DFT results

cubic O$_3$PbTi (Pm-3m), at 7.5 GPa | DFT-PBE | lattice constant a 3.916 Å | density 8.378 g/cm³ | mean distance to the nearest neighbour 2.120 Å | shortest distance from Pb to its first shell of neighbours 2.769 Å | longest distance from Pb to its first shell of neighbours 2.769 Å | change in volume -3.906 % [experiment: O3PbTi (P4mm) at ambient pressure: density 7.94 g/cm³; O3PbTi (cubic perovskite, Pm-3m) at ambient pressure: a = 3.96 Å]
thiospinel Co$_3$S$_4$, biaxially strained by +2% in the (001) plane | DFT-PBE | volume 14.6 Å³ per atom [experiment: unstrained Co3S4 (Fd-3m): volume 14.84 Å³/atom (diffraction)]
Mo$_3$S$_8$V (Imm2) | DFT-r2SCAN | density of states within about 0.4 eV of the Fermi level 0.226 states/eV per atom
O$_6$Pb$_2$SnTi (Fm-3m), biaxially strained by -0.75% in the (001) plane | DFT-PBE | mean electron mass 0.27 electron masses
Ba$_3$O$_9$Sn$_2$Zr (P-3m1) | DFT-PBEsol | mean electron mass 0.32 electron masses
CdGeI4 (Pm), -0.75% uniaxial strain along [010] | PBE+D3(BJ) | lattice constant a 7.311 Å | lattice constant b 4.204 Å | lattice constant c 20.64 Å | density 5.440 g/cm³ | mean distance to the nearest neighbour 2.997 Å | shortest distance from I to its first shell of neighbours 2.995 Å
Sn4Te3Se, sheet | HSEsol | ionization potential 4.58 eV
Ba2ZrTiO6 (P4/mmm), -1.6% biaxial strain in the (100) plane | DFT-PBEsol | energy relative to the unstrained cell 8.023 meV/atom | mean in-plane stress, positive in tension -5.931 GPa